crystal; space group; theory; volume [Å³ per atom]; expt.
BaPtP; P213; r²SCAN+rVV10; 23.3; -
Ba1 La4 Y5; P-6m2; PBE; 36.2; -
Fe2AlB2 MAB phase; -; r2SCAN; 9.1; volume = 9.28 Å³/atom (diffraction)
As1 Ga1 O4; I-4; r²SCAN+rVV10; 15.6; As1 Ga1 O4 (P3121): volume = 13.61 Å³/atom (173 K, diffraction)
Cu1 Pd1 Zn2; P4/mmm; r2SCAN; 13.2; -
Au1 Ba1 Sn3; I4mm; PBE; 29.4; volume = 27.75 Å³/atom (293 K, diffraction)
T-YTaO4; -; r2SCAN; 12.3; YTaO4 (P2/c): volume = 12.25 Å³/atom (diffraction)
Br1 H3 K2 Si1; R3m; PBE; 24.4; -
Ac1 As4 K1 Rh4; C2/m; r²SCAN+rVV10; 20.2; -
HfHgB; P-3m1; r2SCAN; 15.6; -
Ti2InN MAX phase; -; r²SCAN+rVV10; 14.2; -
Lu1 Pt2 Si2; I4/mmm; r²SCAN+rVV10; 16.6; volume = 16.67 Å³/atom (diffraction)
Pd2 Th1; I4/mmm; r2SCAN; 21.5; -
Hg4In3Ga5S16; I-4; r²SCAN+rVV10; 23.8; -
ordered MgTe0.75Se0.25; P-4m2; r²SCAN+rVV10; 31.4; -
DyNiC2; Amm2; r2SCAN; 12.0; volume = 12.00 Å³/atom (diffraction)